DFT results

DFT-LDA gives Sc2C (space group No. 164) (biaxial ε∥ = -1.5%, (0001) plane) an electronic density of states near the Fermi level (within about 0.2 eV) of 0.874 states/eV per atom, a mean carrier speed at the Fermi energy of 2.174 10⁵ m/s and an avg. in-plane stress (+ = tension) of -4.102 GPa. MS0 gives Al6Ru5Pt (space group No. 65) (remark: doubtful: it includes the strain energy of another functional's geometry) a heat of formation of -0.89 eV/atom. Measurements on MgMoO4 (C2/m) find a refractive index of 1.82 (powder, at 589 nm, least principal value, grain immersion in white light). TPSS predicts that wolframite-type MgMoO4 (space group P2/c) has an onset of the high-absorption region (α ≥ 10/μm) of 2.937 eV, a reflectance R at λ = 589 nm of 21.22 %, a n at 589 nm of 2.708, a k at 589 nm of 0.000, a n at 193 nm of 1.972 and a k at 193 nm of 0.701. PET-MAD-S 1.6 (machine-learned potential) predicts that ScKSeTe (space group No. 160) has a G_Hill of 20.24 GPa, a VRH Young's modulus of 49.34 GPa, a C11 of 75.09 GPa, a C12 of 19.03 GPa, a C13 of 19.61 GPa and a C33 of 27.59 GPa. r²SCAN+rVV10 predicts that W2PtTe3Se3 (space group No. 146) has a heat of formation of -0.05 eV/atom. MGGAC gives ErIrSi3 (space group I4mm) a computed VBM–CBM gap of 0.00 eV. rVV10 predicts that C14H14N4S6 (space group No. 2) has a heat of formation of -0.07 eV/atom. GGA-PBEsol gives AgNb3 (space group No. 223) (remark: without LO-TO splitting) a top zone-centre optical mode of 211 1/cm. GGA-PBEsol predicts that In2PdNi2 (space group No. 156) has a heat of formation of -0.20 eV/atom. MACE-MPA-0 (machine-learned potential) predicts that HfGe7N8O4 (space group Imm2) has a frequency of the lowest Γ-point optical mode (negative values denote imaginary frequencies) of 83.75 1/cm. SOGGA gives MgFe2MnN (space group No. 123) (biaxial ε∥ = +1%, (001) plane) a strain energy of 2.413 meV atom⁻¹ and an avg. in-plane stress (+ = tension) of 3.769 GPa. r²SCAN+rVV10 gives PbSi5Se8 (space group No. 12) an average volume per atom of 21.7 Å^3/atom.